First-principles data

crystal; symmetry; system; method; V/N [Å³/atom]; measured
Y2ScIn3N6; C2; +2.4% uniaxial strain along [001]; r2SCAN; 13.3; -
Al2AsBi; #156; -; PBEsol; 27.2; -
Nb3HfO8; #71; -; r2SCAN; 12.0; -
Mo2Co; #225; under 5 GPa pressure; EAM (force field); 16.6; -
zinc-blende GaN; -; -; WC; 11.5; GaN (P63mc): volume = 11.52 Å³/atom (diffraction)
Au2PbP2; #63; (010) biaxial strain, ε = -1.5%; PET-OMat-S (machine-learned potential); 21.2; unstrained Au2PbP2 (Cmcm): volume = 20.64 Å³/atom (diffraction)
YScTa2O8; #5; (001) biaxial strain, ε = +1%; MACE-MPA-0 (machine-learned potential); 12.1; -
SnSi4C; #156; (0001) biaxial strain, ε = -1.6%; PBEsol; 18.1; -
Ti2CoCu; #123; (100) biaxial strain, ε = +1%; PBEsol; 13.3; -
GaAl2Sb3; #119; -; LDA; 28.2; -
SbScSe2Te; R3m; -; PET-OMAD-S+D3(BJ) (machine-learned potential); 24.6; -
InGa5SbAs5; #156; -; PBE; 26.0; -
Si3As4; #176; -; PBE; 25.6; -
Pt; #225; -; vdW-DF2; 17.5; volume = 15.08 Å³/atom (diffraction)
MgCdTe2; I-42d; +1% uniaxial strain along [001]; PET-OMat-S+D3(BJ) (machine-learned potential); 33.9; -
WMo3N4; P-3m1; -; LDA; 9.7; -